{"formula": "ordered In0.5Ga1.5NAs (11-20) surface", "sg": "R3m, #160", "case": "7.2 Å thick film", "xc": "HSE12s+SOC", "calculated smallest direct gap [eV]": 1.050}
{"formula": "Bi2SbGaTe6", "sg": "Pm, #6", "xc": "HSE06", "remark": "doubtful", "calculated smallest direct gap [eV]": 0.806}
{"formula": "ZnTl2F4 (100) surface", "sg": "I4/mmm, #139", "case": "4.1 Å thick film", "xc": "HISS", "calculated smallest direct gap [eV]": 6.180}
{"formula": "BiRaO2I", "sg": "Cmcm, #63", "xc": "HSE06", "calculated smallest direct gap [eV]": 4.103}
{"formula": "CaMoO4", "sg": "I41/amd", "xc": "HSE06", "calculated smallest direct gap [eV]": 5.434, "experiment": "CaMoO4 (I41/a): band gap = 4.76 eV (single crystal, optical absorption edge)"}
{"formula": "AlSr2GeP (010) surface", "sg": "P2_1/m, #11", "case": "12.7 Å thick film", "xc": "HSE06", "calculated smallest direct gap [eV]": 0.800}
{"formula": "WRh2O6 (001) surface", "sg": "P4_2/mnm, #136", "case": "9.0 Å thick film", "xc": "HSE06", "calculated smallest direct gap [eV]": 0.913}
{"formula": "ordered Cd0.4Zn0.6S (100) surface", "sg": "C2, #5", "case": "17.6 Å thick film", "xc": "HISS", "calculated smallest direct gap [eV]": 2.595}
{"formula": "YAlN2", "sg": "Pna21", "case": "(100) surface, 11.9 Å film", "xc": "optB88-vdW", "calculated smallest direct gap [eV]": 1.620}
{"formula": "SiC", "sg": "R3m", "case": "sheet, 2 layers", "xc": "HSE06", "calculated smallest direct gap [eV]": 2.994, "hole mass (harmonic mean over directions) [m_e]": 1.222, "experiment": "bulk SiC (3C, F-43m): smallest direct gap = 6.0 eV (298 K)"}
{"formula": "CaSbO4", "sg": "P-1, #2", "xc": "HSEsol", "calculated smallest direct gap [eV]": 4.424}
{"formula": "HgZnSe2", "sg": "Cm", "case": "(010) surface, 8.3 Å film", "xc": "r2SCAN+rVV10", "calculated smallest direct gap [eV]": 1.360}
{"formula": "SnPbSe2 (100) surface", "sg": "P4/nmm, #129", "case": "4.4 Å thick film", "xc": "rev-vdW-DF2", "calculated smallest direct gap [eV]": 1.394}
{"formula": "CdMg2S2Se (100) surface", "sg": "Cmc2_1, #36", "case": "6.2 Å thick film", "xc": "optB86b-vdW", "calculated smallest direct gap [eV]": 2.604}
{"formula": "ordered PtS0.75Se1.25", "sg": "Pm, #6", "case": "atomically thin sheet, layer count 1", "xc": "LDA", "calculated smallest direct gap [eV]": 1.435}
{"formula": "RuSe2 (001) surface", "sg": "Pa-3, #205", "case": "12.0 Å thick film", "xc": "HSE06@PBE", "calculated smallest direct gap [eV]": 1.393}
{"formula": "BiCa4Te2Br (100) surface", "sg": "I4/mmm, #139", "case": "6.3 Å thick film", "xc": "HSE06", "calculated smallest direct gap [eV]": 2.287}
{"formula": "Na2FrSbS4", "sg": "I-42m, #121", "xc": "HISS", "calculated smallest direct gap [eV]": 4.068}
{"formula": "Sn2Ti2ZrSe10", "sg": "C2/m, #12", "xc": "HSE06+D3(BJ)", "calculated smallest direct gap [eV]": 0.862}
{"formula": "ordered Mg0.5Hg0.25Zn0.25S", "sg": "P3m1, #156", "xc": "HSEsol", "calculated smallest direct gap [eV]": 2.031}
{"formula": "ordered CdS0.2Te0.8", "sg": "Cm, #8", "xc": "r2SCAN", "calculated smallest direct gap [eV]": 1.027}
{"formula": "GaMgNO (100) surface", "sg": "Pca2_1, #29", "case": "5.6 Å thick film", "xc": "HISS", "calculated smallest direct gap [eV]": 3.645}
{"formula": "HgSnCs2Br6 (11-20) surface", "sg": "R-3, #148", "case": "12.0 Å thick film", "xc": "HSE06", "calculated smallest direct gap [eV]": 2.248}
{"formula": "BiKS2 (11-20) surface", "sg": "P-3m1, #164", "case": "8.1 Å thick film", "xc": "HSE06", "calculated smallest direct gap [eV]": 2.665, "experiment": "bulk BiKS2 (alloy, Fm-3m): band gap = 1.23 eV (diffuse reflectance)"}